Simulation summary

FeCu3C6N6 (P-31m), -0.5% biaxial strain in the (11-20) plane
functional: HSE
largest spin moment on one atom: 0.947 μB

TaNbN2 (Pc)
functional: r²SCAN
mean distance from the N site to its 6 nearest neighbours: 2.232 Å

Pt2Co3Si4 (P3m1)
functional: r2SCAN+rVV10
volume: 13 Å³/atom

Mg4CdHgZn2Se8 (Pm)
functional: GGA-PBEsol
electron effective mass: 0.11 m_e

Mg2MoInO6 (R3)
functional: r²SCAN
largest spin moment on one atom: 0.853 μB

NiFe (P42/mmc), started as Pmmm
functional: GGA-PBEsol
volume: 11 Å³/atom
experiment: NiFe (P4/mmm): volume = 11.49 Å³/atom (diffraction)

K2ZrTaN6 (Fm-3m)
functional: r²SCAN
formation energy: 0.2 eV/atom

MnGeSe4 (C2/m), spins alternating (110) planes
functional: rVV10
density: 5.532 g/cm³
mean distance to the nearest neighbour: 2.517 Å